DFT results

According to optB88-vdW, cadmium selenochromite spinel has a V/N of 22.8 Å³/atom. When it is measured, the volume is 22.12 Å³/atom (diffraction).